1. Nb2Al2CN3 (Cmmm), fixed Nb2V2CN3 cell: DFT-r2SCAN density of states N(E) averaged over approximately E_F ± 0.2 eV 0.254 states/eV per atom
2. ordered TaGe0.5Sn0.5 (P3m1): DFT-PBEsol density of states N(E) averaged over approximately E_F ± 0.2 eV 0.532 states/eV per atom, average band velocity magnitude at E_F 4.254 10⁵ m/s
3. ordered Zn0.5Cd0.5WO3 (R32), ε_biax = -3% in the (0001) plane: DFT-PBEsol density of states N(E) averaged over approximately E_F ± 0.2 eV 0.452 states/eV per atom, strain energy per atom 13.61 meV/atom, direction-averaged in-plane stress σ_ip (positive for tension) -4.816 GPa
4. half-Heusler MnNiSb (F-43m): DFT-r2SCAN density of states N(E) averaged over approximately E_F ± 0.2 eV 0.284 states/eV per atom, average band velocity magnitude at E_F 7.779 10⁵ m/s, degree of spin polarisation around E_F 56.29 %, highest spin moment of any atom 3.946 μB [measured: ordered moment 3.79 μB (for Mn, at 15 K, by polarised neutron scattering)]
5. Cr2ZrCN2 (I4mm): r²SCAN+rVV10 density of states N(E) averaged over approximately E_F ± 0.2 eV 0.388 states/eV per atom, degree of spin polarisation around E_F 65.42 %, highest spin moment of any atom 2.843 μB
6. La2MnAlO6 (P4/mmm), under an applied pressure of 12 GPa: DFT-r2SCAN density of states N(E) averaged over approximately E_F ± 0.2 eV 0.082 states/eV per atom
7. Ti4C3N (R-3m): DFT-r2SCAN density of states N(E) averaged over approximately E_F ± 0.2 eV 0.194 states/eV per atom
8. TaMoSe2Te2 (P3m1), ε_biax = +0.8% in the (0001) plane: rev-vdW-DF2 density of states N(E) averaged over approximately E_F ± 0.2 eV 0.519 states/eV per atom, strain energy per atom 1.437 meV/atom, direction-averaged in-plane stress σ_ip (positive for tension) 1.316 GPa
9. fcc tantalum: DFT-PBEsol density of states N(E) averaged over approximately E_F ± 0.2 eV 1.205 states/eV per atom, average band velocity magnitude at E_F 5.737 10⁵ m/s
10. TiCu (P-6m2): SCAN density of states N(E) averaged over approximately E_F ± 0.2 eV 1.023 states/eV per atom, average band velocity magnitude at E_F 3.096 10⁵ m/s
11. ReMoO6 (P4/mmm), ε_[100] = +1%, uniaxial: DFT-r2SCAN density of states N(E) averaged over approximately E_F ± 0.2 eV 0.158 states/eV per atom, strain energy per atom 2.534 meV/atom, uniaxial stress (+ tensile, − compressive) 5.963 GPa
12. HfVN2 (P4/mmm): DFT-PBE density of states N(E) averaged over approximately E_F ± 0.2 eV 0.660 states/eV per atom, average band velocity magnitude at E_F 3.765 10⁵ m/s
13. ZrWC (Ima2): DFT-PBE density of states N(E) averaged over approximately E_F ± 0.2 eV 0.465 states/eV per atom
14. ordered Ge0.5Si1.5C3 (Cm), ε_biax = +1% in the (001) plane: AM05 density of states N(E) averaged over approximately E_F ± 0.2 eV 0.158 states/eV per atom
15. zirconium monoarsenide (ZrAs) (F-43m): DFT-PBEsol density of states N(E) averaged over approximately E_F ± 0.2 eV 0.686 states/eV per atom, average band velocity magnitude at E_F 4.374 10⁵ m/s, total energy with respect to the P63/mmc structure 820.8 meV/atom
16. MoReS4 (Cm), +1% biaxial strain in the (100) plane: optB88-vdW density of states N(E) averaged over approximately E_F ± 0.2 eV 0.478 states/eV per atom
17. HfSi3C2Ge2 (Cm): DFT-PBE density of states N(E) averaged over approximately E_F ± 0.2 eV 0.129 states/eV per atom
18. RuMnCoSi (F-43m): LDA (VWN) density of states N(E) averaged over approximately E_F ± 0.2 eV 0.558 states/eV per atom, average band velocity magnitude at E_F 1.790 10⁵ m/s, degree of spin polarisation around E_F 97.27 %, highest spin moment of any atom 2.820 μB
19. Zr2CoCu (Pm), ε_[001] = +1.5%, uniaxial: DFT-r2SCAN density of states N(E) averaged over approximately E_F ± 0.2 eV 0.772 states/eV per atom, average band velocity magnitude at E_F 2.470 10⁵ m/s
20. TiWAl (Fmm2), ε_[010] = -1.6%, uniaxial: LAK density of states N(E) averaged over approximately E_F ± 0.2 eV 0.738 states/eV per atom
21. CrMoN2 (P-3m1): DFT-PBEsol (remark: doubtful) density of states N(E) averaged over approximately E_F ± 0.2 eV 0.682 states/eV per atom, average band velocity magnitude at E_F 4.368 10⁵ m/s
22. InSbPAs (Pmm2): PBE+SOC density of states N(E) averaged over approximately E_F ± 0.2 eV 0.290 states/eV per atom, average band velocity magnitude at E_F 7.151 10⁵ m/s
23. PtCu5 (C2/m), +1% strain along the [001] axis, no transverse cell relaxation: DFT-r2SCAN density of states N(E) averaged over approximately E_F ± 0.2 eV 0.305 states/eV per atom, strain energy per atom 0.833 meV/atom, uniaxial stress (+ tensile, − compressive) 2.686 GPa
24. Fe2Ni (P-3m1): DFT (LDA) density of states N(E) averaged over approximately E_F ± 0.2 eV 1.039 states/eV per atom, average band velocity magnitude at E_F 2.864 10⁵ m/s, degree of spin polarisation around E_F -50.67 %, highest spin moment of any atom 2.466 μB